Na4 Nb1 O12 Ta3 [Im-3m, No. 229] / SevenNet-0 (machine-learned potential) / polycrystalline longitudinal sound velocity: 7.329 km s⁻¹ / speed of sound (shear waves, polycrystal): 4.071 km s⁻¹ / Debye temperature from elastic constants: 578.7 K
Al1 Bi3 O1 [Pm-3m, No. 221] / MACE-MPA-0 (machine-learned potential) / polycrystalline longitudinal sound velocity: 3.162 km s⁻¹ / speed of sound (shear waves, polycrystal): 1.028 km s⁻¹ / Debye temperature from elastic constants: 117.6 K
Hg1 K1 Sb1 Sr1 [P-43m, No. 215] / PET-OMat-S+D3(BJ) (machine-learned potential) / polycrystalline longitudinal sound velocity: 3.015 km s⁻¹ / speed of sound (shear waves, polycrystal): 1.877 km s⁻¹ / Debye temperature from elastic constants: 192.7 K
YPt2Ni [P4/mmm] / PBEsol / polycrystalline longitudinal sound velocity: 4.489 km s⁻¹ / speed of sound (shear waves, polycrystal): 2.382 km s⁻¹ / Debye temperature from elastic constants: 315.6 K
Mn3Si [Pm-3m], on the lattice of Mn3Ge / PET-OMat-S (machine-learned potential) / polycrystalline longitudinal sound velocity: 7.062 km s⁻¹ / speed of sound (shear waves, polycrystal): 3.706 km s⁻¹ / Debye temperature from elastic constants: 535.8 K
Ag3 As1 Se4 [P-43m, No. 215] / SG4 / polycrystalline longitudinal sound velocity: 3.436 km s⁻¹ / speed of sound (shear waves, polycrystal): 1.268 km s⁻¹ / Debye temperature from elastic constants: 146.1 K
Fe1 In1 Sc3 [Pm-3m, No. 221] / PET-OMat-S (machine-learned potential) / polycrystalline longitudinal sound velocity: 4.587 km s⁻¹ / speed of sound (shear waves, polycrystal): 2.269 km s⁻¹ / Debye temperature from elastic constants: 268.9 K
Au7 Ir1 [Fm-3m, No. 225] / SevenNet-l3i5 (machine-learned potential) / polycrystalline longitudinal sound velocity: 3.229 km s⁻¹ / speed of sound (shear waves, polycrystal): 1.032 km s⁻¹ / Debye temperature from elastic constants: 134.4 K
Cd1 Cr1 Pt2 [P4/mmm, No. 123] / PBEsol / polycrystalline longitudinal sound velocity: 4.401 km s⁻¹ / speed of sound (shear waves, polycrystal): 2.298 km s⁻¹ / Debye temperature from elastic constants: 309.9 K
Co1 Li1 Mg1 Pb1 [F-43m, No. 216], on the lattice of LiMgPtPb / MACE-MPA-0 (machine-learned potential) / polycrystalline longitudinal sound velocity: 3.049 km s⁻¹ / speed of sound (shear waves, polycrystal): 1.780 km s⁻¹ / Debye temperature from elastic constants: 223.6 K
Ni1 Pt2 [Cmcm, No. 63] / PBEsol / polycrystalline longitudinal sound velocity: 4.631 km s⁻¹ / speed of sound (shear waves, polycrystal): 2.298 km s⁻¹ / Debye temperature from elastic constants: 321.4 K
sphalerite zinc telluride / MACE-MPA-0 (machine-learned potential) / polycrystalline longitudinal sound velocity: 3.702 km s⁻¹ / speed of sound (shear waves, polycrystal): 1.955 km s⁻¹ / Debye temperature from elastic constants: 209.7 K [expt.: longitudinal speed of sound 3.8 km/s (298 K), Debye temperature 223 K]
Lu4P3Bi [Pm-3m] / LDA / polycrystalline longitudinal sound velocity: 4.286 km s⁻¹ / speed of sound (shear waves, polycrystal): 2.559 km s⁻¹ / Debye temperature from elastic constants: 302.3 K
MnCo2Pt5Ni2 [P2/m] / PBEsol / polycrystalline longitudinal sound velocity: 4.881 km s⁻¹ / speed of sound (shear waves, polycrystal): 2.607 km s⁻¹ / Debye temperature from elastic constants: 367.5 K
Al1 Cu1 Pt2 [Pmmm, No. 47] / HSE06 / polycrystalline longitudinal sound velocity: 4.649 km s⁻¹ / speed of sound (shear waves, polycrystal): 2.346 km s⁻¹ / Debye temperature from elastic constants: 326.8 K
tellurium [Pm-3m, No. 221] / MACE-MPA-0 (machine-learned potential) / polycrystalline longitudinal sound velocity: 2.919 km s⁻¹ / speed of sound (shear waves, polycrystal): 1.246 km s⁻¹ / Debye temperature from elastic constants: 131.3 K [expt.: Te (P3121): Debye temperature 153 K (low temperature limit); Te (P3221): transverse speed of sound 1.41 km/s (polycrystal, 98% dense, ultrasonic pulse-echo); Te (hexagonal, P3121): longitudinal speed of sound 2610 m/s, or 2.61 km/s (293 K)]
EuCa2Sn4 [Immm] / PBEsol / polycrystalline longitudinal sound velocity: 3.348 km s⁻¹ / speed of sound (shear waves, polycrystal): 1.784 km s⁻¹ / Debye temperature from elastic constants: 191.9 K
Co3 Fe1 Ni2 [Cmmm, No. 65] / PBEsol / polycrystalline longitudinal sound velocity: 6.386 km s⁻¹ / speed of sound (shear waves, polycrystal): 3.438 km s⁻¹ / Debye temperature from elastic constants: 521.0 K
Hf7Te [Fm-3m] / MACE-MPA-0 (machine-learned potential) / polycrystalline longitudinal sound velocity: 3.368 km s⁻¹ / speed of sound (shear waves, polycrystal): 1.585 km s⁻¹ / Debye temperature from elastic constants: 190.3 K
Co1 Fe4 Hf1 [F-43m, No. 216] / PET-OMat-S (machine-learned potential) / polycrystalline longitudinal sound velocity: 4.959 km s⁻¹ / speed of sound (shear waves, polycrystal): 2.584 km s⁻¹ / Debye temperature from elastic constants: 368.1 K
Au1 Pd7 [Fm-3m, No. 225] / PET-MAD-S 1.6 (machine-learned potential) / polycrystalline longitudinal sound velocity: 4.058 km s⁻¹ / speed of sound (shear waves, polycrystal): 1.709 km s⁻¹ / Debye temperature from elastic constants: 231.8 K
Hf4 Mn1 Ta4 Ti7 [P-43m, No. 215] / SevenNet-l3i5 (machine-learned potential) / polycrystalline longitudinal sound velocity: 3.774 km s⁻¹ / speed of sound (shear waves, polycrystal): 1.189 km s⁻¹ / Debye temperature from elastic constants: 152.9 K
Al1 Mn6 Ni1 [Pm-3, No. 200] / PET-OMat-S (machine-learned potential) / polycrystalline longitudinal sound velocity: 6.211 km s⁻¹ / speed of sound (shear waves, polycrystal): 3.558 km s⁻¹ / Debye temperature from elastic constants: 525.8 K
Ca2 Sn1 Zn1 [Fm-3m, No. 225] / PBEsol / polycrystalline longitudinal sound velocity: 4.279 km s⁻¹ / speed of sound (shear waves, polycrystal): 2.603 km s⁻¹ / Debye temperature from elastic constants: 290.4 K